DFT results

MACE-MPA-0 (machine-learned potential) predicts that Ge2Bi2Te5 (Cm, monoclinic) (remark: without LO-TO splitting) has a highest optical phonon frequency at Γ of 156 cm⁻¹.

DFT (PBEsol) predicts that cadmoselite (cadmium selenide) ([0001] axis strained uniaxially by -2%) (remark: without LO-TO splitting) has a highest optical phonon frequency at Γ of 190 cm⁻¹.

EAM (force field) predicts that AlCu (R-3m, rhombohedral) (remark: doubtful: it relaxed to a cell whose proportions differ from the given one's by over 8%; without LO-TO splitting) has a highest optical phonon frequency at Γ of 279 cm⁻¹.

Measurements on unstrained SiP2O7 (cubic, Pa-3) find a highest zone-centre phonon of 1234 cm⁻¹ (polycrystal, Ag mode, Raman spectroscopy). SevenNet-0 (machine-learned potential) predicts that silicon pyrophosphate (SiP2O7) (P63/m, hexagonal) (-1.5% (0001) biaxial strain) (remark: without LO-TO splitting) has a highest optical phonon frequency at Γ of 1215 cm⁻¹.

When unstrained InSe (P-6m2) is measured, the highest zone-centre phonon is 226 cm⁻¹ (Raman scattering). PBE+D3(BJ) gives epsilon-indium monoselenide (+2% (0001) biaxial strain) (remark: without LO-TO splitting) a highest optical phonon frequency at Γ of 217 cm⁻¹.

PET-OMat-S (machine-learned potential) predicts that Al6SbAs5 (P3m1, trigonal) (remark: without LO-TO splitting) has a highest optical phonon frequency at Γ of 372 cm⁻¹.

PET-OMAD-S (machine-learned potential) gives KCd4P3 (R-3m, rhombohedral) (remark: without LO-TO splitting) a highest optical phonon frequency at Γ of 269 cm⁻¹.

PET-OMat-S (machine-learned potential) predicts that Ni2InSb (Pmn21, orthorhombic) (remark: without LO-TO splitting) has a highest optical phonon frequency at Γ of 222 cm⁻¹.

rev-vdW-DF2 predicts that 1T-tin diselenide (P-3m1, trigonal) (remark: without LO-TO splitting) has a highest optical phonon frequency at Γ of 229 cm⁻¹.

SevenNet-l3i5 (machine-learned potential) predicts that CdGa2GeN4 (I-4) (remark: without LO-TO splitting) has a highest optical phonon frequency at Γ of 656 cm⁻¹.

PET-OMat-S (machine-learned potential) gives MgCd2SSe2 (Imm2) (remark: without LO-TO splitting) a highest optical phonon frequency at Γ of 310 cm⁻¹.

DFT (r2SCAN) gives hafnium germanate (HfGeO4) (Cmmm, orthorhombic) (remark: without LO-TO splitting) a highest optical phonon frequency at Γ of 828 cm⁻¹.

PET-OMAD-S+D3(BJ) (machine-learned potential) predicts that Si5C4Ge (I-4) (+1% biaxial strain in the (001) plane, other dimensions held) (remark: without LO-TO splitting) has a highest optical phonon frequency at Γ of 760 cm⁻¹.

MACE-MPA-0 (machine-learned potential) predicts that La2LuScO6 (Pm, monoclinic) (remark: without LO-TO splitting) has a highest optical phonon frequency at Γ of 569 cm⁻¹.

DFT-LDA gives ZrSiGe2 (P3m1, trigonal) (remark: without LO-TO splitting) a highest optical phonon frequency at Γ of 348 cm⁻¹.

In the lab, ZrO2 (monoclinic, P21/c) shows a highest zone-centre phonon of 757 cm⁻¹ (highest Raman-active mode, Raman spectroscopy). DFT-LDA gives anatase-type zirconia (remark: without LO-TO splitting) a highest optical phonon frequency at Γ of 641 cm⁻¹.

PET-OMat-S+D3(BJ) (machine-learned potential) gives CaMgAsI (Pmm2, orthorhombic) (+2% (001) biaxial strain) (remark: without LO-TO splitting) a highest optical phonon frequency at Γ of 331 cm⁻¹.

RPBE gives hexagonal close-packed palladium (remark: without LO-TO splitting) a highest optical phonon frequency at Γ of 195 cm⁻¹.

PET-OMat-S (machine-learned potential) gives a sheet of germanium selenide (GeSe) (+1.5% equibiaxial in-plane strain) (remark: doubtful: it relaxed to a cell whose proportions differ from the given one's by over 8%; without LO-TO splitting) a highest optical phonon frequency at Γ of 239 cm⁻¹.

MACE-MPA-0 (machine-learned potential) predicts that FePI (Pmn21, orthorhombic) ([010] axis strained uniaxially by +1%) (remark: doubtful: it relaxed to a cell whose proportions differ from the given one's by over 8%; without LO-TO splitting) has a highest optical phonon frequency at Γ of 254 cm⁻¹.

DFT-LDA predicts that rock-salt TiN (Fm-3m) (remark: without LO-TO splitting) has a highest optical phonon frequency at Γ of 553 cm⁻¹.

Experiment gives unstrained TiO2 (rutile, P42/mnm) a highest zone-centre phonon of 826 cm⁻¹ (Raman). DFT (PBEsol) predicts that titanium dioxide (TiO2) (P6222, hexagonal) (strained +1.5% in shear between [1-100] and [11-20]) (remark: without LO-TO splitting) has a highest optical phonon frequency at Γ of 977 cm⁻¹.

EAM (force field) gives Mg2Pd (P6222, hexagonal) (remark: doubtful: it relaxed to a cell whose proportions differ from the given one's by over 8%; without LO-TO splitting) a highest optical phonon frequency at Γ of 297 cm⁻¹.

Experiment gives unstrained SnS2 (P-3m1) a highest zone-centre phonon of 339 cm⁻¹ (single crystal, room-temperature far-infrared reflectivity). PBEsol+D3 gives 2H-SnS2 (P-3m1) (+2% uniaxial strain along [1-100], other dimensions held) (remark: without LO-TO splitting) a highest optical phonon frequency at Γ of 332 cm⁻¹.